Calculations on a sheet of HfZrS2Se2 (+2% biaxial strain in its plane) with DFT (PBE) (remark: doubtful) yield a conduction band minimum below the vacuum level of 5.09 eV.

With GW (G0W0@LDA), we obtain for NaCl-type BaS (ε$_{biax}$ = +0.5% in the (001) plane) a calculated electronic band gap of 3.58 eV. Measurements on unstrained BaS (NaCl structure, Fm-3m) find a band gap of 3.81 eV (2 K, indirect, X-Gamma).

With SCAN, we obtain for PbHfSi$_{3}$O$_{9}$ in No. 188 (remark: doubtful: it includes the strain energy of another functional's geometry) a formation enthalpy of -3.02 eV atom⁻¹.

Calculations on GaAlO$_{3}$ in No. 155 (ε$_{biax}$ = -1.2% in the (10$\bar{1}$0) plane) with HSE06@PBE yield a calculated electronic band gap of 5.61 eV. In the lab, GaAlO3 (alloy, R-3c) shows a band gap of 6.45 eV (film, XPS energy-loss onset).

Calculations on RbKCo2F6 in P4/mmm with PBE+U yield a maximum atom-resolved spin moment of 2.770 μB.

With PET-OMat-S (machine-learned potential), we obtain for CuInSn in No. 8 a lowest zone-centre optic mode frequency (negative when imaginary) of 51.63 cm^-1.

With HSE03, we obtain for brannerite-type ThTi$_{2}$O$_{6}$ (uniaxial [001] strain of +3%) a calculated minimum direct band gap of 4.640 eV.

With DFT (PBEsol), we obtain for Nb3Mn3YGe6 in No. 183 a near-Fermi-level density of states (DOS, window half-width ≈ 0.4 eV) of 0.500 states/eV per atom, a spin polarisation in the vicinity of the Fermi level of 10.96 % and a maximum atom-resolved spin moment of 2.024 μB.

Calculations on Zn$_{2}$PCl in No. 187 with DFT (PBEsol) yield a near-Fermi-level density of states (DOS, window half-width ≈ 0.2 eV) of 0.147 states/eV per atom.

Calculations on wurtzite BeS with AM05 yield a volume per atom of 14.2 Å3/atom.

With DFT-LDA, we obtain for BaNi2As2 in C2/m (+2% biaxial strain in the (001) plane) a near-Fermi-level density of states (DOS, window half-width ≈ 0.2 eV) of 0.761 states/eV per atom.

With DFT-LDA, we obtain for PbReSe$_{4}$ in No. 156 (at 0.5 gigapascals) a magnetic moment of 0.11 Bohr magnetons per atom.